Computed values

- Co5CuTi6 [Cmmm, #65], biaxially strained by +2% in the (100) plane, cell otherwise fixed: EAM (force field) energy relative to the unstrained cell 9.904 meV/atom, mean in-plane stress, positive in tension 5.298 GPa
- SnGe3Se2Te2 [Pm, #6], [010]–[001] shear strain: +2.25%: rev-vdW-DF2 energy relative to the unstrained cell 0.697 meV/atom, shear stress 0.276 GPa
- AgInS2 [Pna21, #33]: PET-OMat-S (machine-learned potential) volume 25.3 Å³ per atom [experiment: volume = 24.22 Å³/atom (diffraction)]
- NpPd2Si2 [I4/mmm, #139], biaxially strained by +3.6% in the (110) plane: DFT (r2SCAN) (remark: not the ground state; doubtful: the result may have an error that comes from the set-up or the analysis) largest spin moment on one atom 3.670 μB
- C8H6O4 [P-1, #2], P = 4 GPa: rVV10 (remark: without LO-TO splitting) highest zone-center phonon frequency 3218 cm⁻¹
- Nb2PtAg3 [Pmm2]: OFR2 density of states within about 0.2 eV of the Fermi level 0.474 states/eV per atom
- SiGe5O12 [Cm], at 4.5 GPa: DFT (r2SCAN) longest distance from O to its first shell of neighbours 1.765 Å, change in volume -9.840 %
- Ca2MnS3 [C2/m, #12], P = 6 GPa: DFT (PBEsol) largest spin moment on one atom 4.099 μB
- TaRh3 [I4/mmm, #139]: HSEsol density of states within about 0.2 eV of the Fermi level 0.520 states/eV per atom
- AlAg2Cu5 [C2/m, #12]: PET-OMat-S (machine-learned potential) volume 13.7 Å³ per atom
- In4Al2N3As3 [P3m1, #156]: DFT (LDA) density of states within about 0.4 eV of the Fermi level 0.121 states/eV per atom
- PbO [Fm-3m, #225]: DFT (r2SCAN) volume 17.8 Å³ per atom [experiment: PbO (P4/nmm): volume = 19.67 Å³/atom (182 K, diffraction)]